At the GGA-PBEsol level, the (11-20) surface of magnesium germanium nitride [P3m1] (4.8 Å thick layer) shows a conduction band minimum below the vacuum level of 4.41 eV. At the LDA level, a nanosheet of silver nitrite [Imm2] (thickness of 2 layers) shows an E_vac − E_VBM of 6.49 eV. At the LDA level, a neutral vacancy on the Se sublattice (next to 3 In) in InGaSe2 [P-6m2] (supercell size: 32 atoms) shows a calculated HOMO-LUMO gap of 0.267 eV. At the GGA-PBE level, a neutral Te vacancy (site 3 of 3) in Hg4SeTe3 [R3m] (32-atom cell, from the pure elements) shows a formation enthalpy of 1.73 eV. At the GGA-PBEsol level, the (110) surface of Pb2SeTe [Pmc21] (12.7 Å film) (remark: doubtful) shows a surface energy per unit area of 0.14 J m-2. At the revPBE+D3(BJ) level, the (100) surface of SrCdSi3 [I4mm] (9.3 Å film) (remark: doubtful) shows an electronic DOS in a window of about ±0.2 eV centered on the Fermi energy of 0.508 states/eV per atom. According to GGA-PBEsol, a neutral vacancy on the As sublattice in zincblende indium arsenide [F-43m] (32-atom host supercell, In-rich regime) has a formation enthalpy of 2.20 eV. At the GGA-PBEsol level, a (100) thin film of AlCu (t ≈ 9 Å, outermost Al atoms replaced with Ti) shows a work function of 3.74 eV. At the LDA level, Sn3SiC4 [P-43m] shows a ρ of 6.374 g/cm³, a nearest-neighbor distance averaged over all atoms of 2.007 Å, an a-axis lattice constant of 4.829 Å, an average nearest-neighbor distance around Si (CN = 4) of 1.919 Å and an average nearest-neighbor distance around Sn (CN = 4) of 2.155 Å. At the GGA-PBE level, the (10-10) surface of SiO2 [R32] (4.6 Å film) shows a nearest-neighbor distance averaged over all atoms of 1.617 Å, a separation of the film's two opposite outermost atomic planes of 2.333 Å and a smallest interatomic separation of 1.537 Å. According to PBE+D3, a substitutional P impurity at the S site in orthorhombic silicon disulfide (sublattice concentration 1/24) has a net spin magnetisation per cell of 1 μ_B and a maximum atom-resolved spin moment of 0.669 μ_B. At the r²SCAN level, LiScO2 [P41212] shows a formation energy of -3.11 eV atom⁻¹. According to GGA-PBEsol, S substituting for I (3-fold site) in Cr5P4I4 [P3m1] (1 in 8) has an a-axis lattice constant of 7.208 Å, a unit cell dimension c of 5.937 Å, an average nearest-neighbor distance at the 3-coordinate dopant site of 2.338 Å and a relative change in volume per atom of -0.936 %. At the HSE06@PBE level, the (010) surface of MgZn2O3 [Imm2] (19.4 Å thick layer) shows a calculated bandgap of 3.31 eV. When MgZn2O3 (alloy, P63mc) is measured, the band gap is 3.99 eV (film, optical transmission). At the PET-OMAD-S (machine-learned potential) level, the (111) surface of fcc aluminum (11.5 Å thick layer) shows a surface energy per unit area of 0.95 J m-2. Measurements on Al (Fm-3m) find a mean surface energy of 0.98 J/m² (solid-vapor surface). According to GGA-PBE, the (100) surface of IrCo2Ni [P21/m] (5.1 Å thick layer) has an electronic DOS in a window of about ±0.2 eV centered on the Fermi energy of 1.242 states/eV per atom, a spin polarization near the Fermi level of -54.08 % and a maximum atom-resolved spin moment of 2.044 μ_B. According to AM05, a neutral vacancy on the Te sublattice (site 2 of 4) in a sheet of Bi2Sb2SeSTe4 (20-atom supercell, referenced to the pure elements) (remark: doubtful: it includes the strain energy of another functional's geometry) has a formation enthalpy of 1.94 eV. According to r²SCAN, TaTi3Si3Ge [Pmm2] has an electronic DOS in a window of about ±0.4 eV centered on the Fermi energy of 0.523 states/eV per atom. According to LDA, the (11-20) surface of TiBi2AlO6 [R-3] (11.1 Å thick layer) (remark: doubtful: it includes the strain energy of another functional's geometry) has a surface energy per unit area of 0.69 J m-2. According to GGA-PBEsol, Li2PdGa [F-43m] has a mean atomic volume of 13.6 Å3/atom. At the SevenNet-0 (machine-learned potential) level, the (100) surface of Sr4As2O [I4/mmm] (4.8 Å film) shows a surface energy per unit area of 0.46 J m-2. At the LDA level, the (11-20) surface of W2Ag [P-3m1] (4.6 Å thick layer) shows an electronic DOS in a window of about ±0.2 eV centered on the Fermi energy of 0.919 states/eV per atom. According to TPSS, the (110) surface of indium antimonide-I (4.7 Å thick layer) has a conduction band minimum below the vacuum level of 3.66 eV. As measured, it has an electron affinity of 4.59 eV (single crystal, (110) face, photoelectric threshold minus gap). At the r²SCAN level, bct C [I4/mmm] shows a calculated largest eigenvalue gap in the neighborhood of the Fermi level of 2.564 eV and a calculated HOMO-LUMO gap of 2.564 eV. As measured, C (phase not stated) has a band gap of 5.2 eV. According to r²SCAN, neutral P on the Al site (next to 4 As) in Al3PAs2 [I-4m2] (30-atom supercell, referenced to the pure elements) has a formation enthalpy of 3.24 eV. According to PBEsol+D3(BJ), the (11-20) surface of CsNaCl2 [R-3m] (11.1 Å thick layer) has an E_vac − E_VBM of 5.62 eV. At the GGA-PBEsol level, a substitutional Ga impurity at the Si site (site 2 of 4) in Si3C2Ge [Pmm2] (sublattice concentration 1/12) shows an electronic DOS in a window of about ±0.4 eV centered on the Fermi energy of 0.109 states/eV per atom. At the rigid-ion Morse (force field) level, the (100) surface of GeSiO4 [Pmn21] (4.2 Å thick layer) shows a surface energy per unit area of 2.67 J m-2. At the rVV10 level, a neutral vacancy on the Te sublattice (site 1 of 4) in GeBi4Te7 [P-3m1] (36-atom supercell, referenced to the pure elements) shows a formation enthalpy of 1.67 eV. According to SevenNet-l3i5+D3(BJ) (machine-learned potential), Sb4Se3Te3 [C2/m] has a GH of 16.29 GPa, a Hill Young's modulus EH of 42.18 GPa, a ν (Hill average) of 0.294, a longitudinal acoustic velocity (polycrystalline average) of 2.957 km/s, a polycrystalline shear wave velocity of 1.597 km/s and an elastic Debye temperature θD of 173.2 K. At the GGA-PBEsol level, the (0001) surface of ilmenite-type lithium tantalate [R-3] (19.3 Å thick layer) shows a conduction band minimum below the vacuum level of 2.34 eV. At the GGA-PBE level, VW2Ta3C6 [P-6] (remark: doubtful: it includes the strain energy of another functional's geometry) shows an E_mix (ref. VTaC2 and WTaC2, both P-6) of 0.476 meV atom⁻¹.